At the PBEsol level, FeB-type TiSi (space group Pnma) shows a cell length a of 6.454 Å, a b-axis length of 3.620 Å and a c lattice constant of 4.963 Å. As measured, TiSi (Pnma) has a = 6.55, b = 3.64, c = 4.99 Å (published cell of synthetic TiSi, on the paper's own axes).